Relaxed structures from a DFT study of wurtzite CdSe (P63mc) with Ga on 2.78% of the Cd sites (4.9×10²⁰ cm⁻³); periodic array of neutral dopants, at the undoped r2SCAN+rVV10 lattice

They can include metastable forms, forms that only their symmetry keeps from distorting, and reference structures, such as a clean host or a free molecule. Many lattices were held, and may come from another functional.

A doped cell (35 Cd, 1 Ga and 36 Se atoms), relaxed in r2SCAN on the undoped crystal's lattice:
72
Lattice="6.4744 -11.2141 0 -6.4744 -11.2141 0 0 0 -14.0861" pbc="T T T"
Ga 0.001 -19.934 -14.078
Cd -2.176 -16.21 -14.074
Cd 2.176 -16.21 -14.079
Cd -4.334 -12.469 -14.075
Cd 0 -12.462 -14.062
Cd 4.333 -12.468 -14.072
Cd -2.161 -8.705 -14.077
Cd 2.162 -8.704 -14.077
Cd 0 -4.983 -14.07
Se 0 -19.938 -11.61
Se -2.164 -16.196 -11.433
Se 2.167 -16.196 -11.439
Se -4.325 -12.472 -11.436
Se -0.002 -12.461 -11.42
Se 4.317 -12.469 -11.434
Se -2.154 -8.719 -11.438
Se 2.154 -8.718 -11.439
Se 0 -4.986 -11.427
Cd 0.002 -17.436 -10.599
Cd -4.309 -9.976 -10.6
Cd 4.308 -9.974 -10.598
Cd -2.159 -13.703 -10.541
Cd 2.153 -13.706 -10.539
Cd 0 -9.969 -10.543
Cd -2.155 -6.231 -10.539
Cd 2.156 -6.23 -10.538
Cd -0.005 -2.499 -10.532
Se 0 -17.454 -7.954
Se -4.323 -9.966 -7.956
Se 4.322 -9.965 -7.954
Se -2.161 -13.709 -7.899
Se 2.161 -13.71 -7.898
Se 0.001 -9.957 -7.9
Se -2.162 -6.233 -7.897
Se 2.163 -6.233 -7.896
Se -0.001 -2.482 -7.892
Cd 0.001 -19.938 -7.072
Cd -2.145 -16.206 -7.033
Cd 2.146 -16.207 -7.032
Cd 0 -12.456 -7.042
Cd -4.313 -12.446 -7.029
Cd 4.313 -12.444 -7.028
Cd -2.174 -8.73 -7.03
Cd 2.172 -8.729 -7.027
Cd 0 -4.981 -7.046
Se 0.001 -19.933 -4.424
Se -2.14 -16.2 -4.378
Se 2.142 -16.201 -4.377
Se 0 -12.464 -4.393
Se -4.314 -12.442 -4.373
Se 4.313 -12.44 -4.373
Se -2.17 -8.736 -4.375
Se 2.172 -8.734 -4.372
Se 0 -4.985 -4.4
Cd 0.001 -17.469 -3.502
Cd -2.155 -13.702 -3.516
Cd 2.155 -13.702 -3.515
Cd -4.339 -9.953 -3.502
Cd 0.002 -9.976 -3.515
Cd 4.343 -9.953 -3.5
Cd -2.158 -6.231 -3.54
Cd 2.159 -6.229 -3.54
Cd 0 -2.494 -3.538
Se -2.159 -13.707 -0.865
Se 2.159 -13.706 -0.864
Se 0.001 -9.968 -0.862
Se -2.151 -6.232 -0.889
Se 2.153 -6.23 -0.889
Se -0.002 -2.496 -0.888
Se 0 -17.602 -0.808
Se -4.457 -9.888 -0.807
Se 4.459 -9.889 -0.805
